NbS8W3 (Cmcm, no. 63) | PBE+D3(BJ) | V/N 17.6 A^3/atom
AlInN2 (Pmma, no. 51) | rev-vdW-DF2 | V/N 17.0 A^3/atom
Na3As-type Li3P | DFT-PBE | minimum optical phonon frequency ω_min at the Γ point (imaginary modes negative) 127.0 cm-1 | average ε_∞ 6.873 | zero-frequency electronic refractive index (directional average) 2.622 | birefringence Δn (n_e − n_o) 0.036
Br2CdCl2Hg (P2_1/m, no. 11), P21/m ordered phase, 67% dissimilar pairs | HSEsol (remark: doubtful: it includes the strain energy of another functional's geometry) | energy per atom referenced to the P21/m-ordered phase with 0% unlike pairs 0.450 meV/atom
CrO2Pd (C2/m, no. 12), +3% strain along the [010] axis, no transverse cell relaxation | DFT (LDA) | max. atomic spin moment m_s 2.509 μB; vs experiment: unstrained CrO2Pd (delafossite, R-3m): ordered moment 2.2 μB (single crystal, for Cr, 2 K, single-crystal neutron diffraction)
RuPtPd4Si6 (I-42m) | DFT (LDA) | density of states within about 0.4 eV of the Fermi energy 0.568 states/eV per atom
SnSiO4 (P-6m2) | DFT-PBE (remark: doubtful) | hole effective mass m_h* harmonically averaged over directions 5.079 m₀
MoSi2-type Al2Fe | DFT-PBE | bulk elastic modulus 147 GPa